Simulation summary

When a sheet of SnSb2S2Te2 (-0.5% biaxial strain in its plane) is calculated with revPBE (remark: doubtful), the VBM depth below vacuum is 4.37 eV.

We ran PET-MAD-S 1.6 (machine-learned potential) on RhCuAl₂ (P4mm, No. 99) (biaxial ε_∥ = +1%, (001) plane) and found that its strain energy per atom is 1.800 meV per atom and its average in-plane stress (tensile positive) is 2.137 GPa.

We ran MACE-MPA-0 (machine-learned potential) on GeSiO₄ (I4₁md, No. 109) (uniaxial [110] strain of -0.5%) and found that its volume per atom is 8.9 Å³ per atom.

We ran GGA-PBEsol on Fe₂CoPd (P4/mmm, No. 123) (shear strain of +3% between the [100] and [001] directions) and found that its mean NN distance is 2.523 Å, its shortest Pd–X distance (X in the first shell) is 2.523 Å and its d_max from Pd to its first coordination shell is 2.602 Å.

When SnSiO₄ (Ima2, No. 46) is calculated with LDA (remark: without LO-TO splitting), the maximum zone-center phonon frequency (no LO-TO splitting) is 1088 cm-1.

When AuNiSn₂ (P3̄m1, No. 164) is calculated with vdW-DF, the E_form is -0.05 eV per atom.

We ran PBE+U on KLiMn₃O₆ (C2, No. 5) (under 12 GPa) (remark: doubtful) and found that its harmonic mean of the directional hole effective masses is 7.672 m0.

When AlB₃P₄ (Amm2, No. 38) is calculated with LDA, the volume per atom is 16.9 Å³ per atom.

When FeMnNi (Fmm2, No. 42) (uniaxial [100] strain of +2%) is calculated with PET-OMat-S (machine-learned potential) (remark: doubtful: it relaxed to a cell whose proportions differ from the given one's by over 8%), the volume per atom is 11.4 Å³ per atom.

We ran GGA-PBEsol on YRh₂Si₂ (I4/mmm, No. 139) (under 2 GPa) and found that its volume per atom is 15.8 Å³ per atom.

When calcite-type NaNO₃ (biaxial ε_∥ = +1.5%, (0001) plane) is calculated with PBE+D3(BJ), the strain energy per atom is 1.058 meV per atom and the average in-plane stress (tensile positive) is 0.893 GPa.

We ran HSE on pyrochlore La₂Ti₂O₇ (Fd3̄m, No. 227) (biaxial ε_∥ = +2%, (001) plane) and found that its calculated direct band gap is 4.245 eV. Experiment gives unstrained La2Ti2O7 (layered perovskite, P21) a band gap of 4.05 eV (powder, UV-Vis diffuse reflectance).